| formula | space group | functional | volume per atom [Å3/atom] | experiment |
|---|---|---|---|---|
| LiBaB9O15 | R-3c, no. 167 | rVV10 | 12 | volume = 11.37 Å³/atom (293 K, diffraction) |
| AlB2-type HfB2 | P6/mmm | LAK | 10 | volume = 9.90 Å³/atom (diffraction) |
| defect chalcopyrite HgIn2Te4 | - | rev-vdW-DF2 | 36 | volume = 33.81 Å³/atom (diffraction) |
| rock-salt BaS | Fm-3m | r²SCAN+D3 | 33 | volume = 32.58 Å³/atom (diffraction) |
| Cs2CuNbSe4 | Fddd, no. 70 | SCAN | 34 | volume = 33.39 Å³/atom (293 K, diffraction) |
| RbSn2Br5 | I4/mcm, no. 140 | MS2 | 33 | - |
| La3Ni | Pnma, no. 62 | HSEsol | 30 | - |
| Fe3Si | Fm-3m | optB88-vdW | 11 | volume = 11.24 Å³/atom (diffraction) |